formula; symmetry; system; theory; result; measured
monoclinic NO₂; -; -; DD-RSH-CAM; calculated minimum direct band gap 7.350 eV; -
tetragonal Ba₂LuO₃Cl; P4/nmm; -; DD-RSH-CAM; calculated minimum direct band gap 6.492 eV; -
Ba2ICl3; Cm; -; HSE06; calculated minimum direct band gap 5.391 eV; -
cubic Rb₄ClBr₃; Pm3̄m; uniaxial [110] strain of -1.2%; HSE06; "calculated minimum direct band gap 5.517 eV; strain energy per atom 0.265 meV atom⁻¹; uniaxial normal stress (compression negative) -0.171 GPa"; -
hexagonal BCl₃; P6₃/m; -; DD-r²SCANH; calculated minimum direct band gap 9.234 eV; -
AgInI4; I-4; -; PBEsol; calculated minimum direct band gap 1.785 eV; -
monoclinic Sc₂InAlN₄; C2/m; -; r2SCAN; calculated minimum direct band gap 2.207 eV; -
trigonal BaPb₂N₂; P3̄m1; -; LDA; calculated minimum direct band gap 0.311 eV; -
monoclinic Sr₃Al₂As₄; C2/m; -; HSE06; calculated minimum direct band gap 1.147 eV; -
rhombohedral InGaZnO₄; R3m; uniaxial [11̄00] strain of +1.5%; HSE06; calculated minimum direct band gap 2.963 eV; unstrained InGaZnO4 (R-3m): band gap = 3.27 eV (powder, optical gap)
rhombohedral Ti₂Ru₃Sb₂; R3m; -; r2SCAN; calculated minimum direct band gap 0.985 eV; -
tetragonal NaKCd₂As₂; P4mm; -; HSE06; calculated minimum direct band gap 0.594 eV; -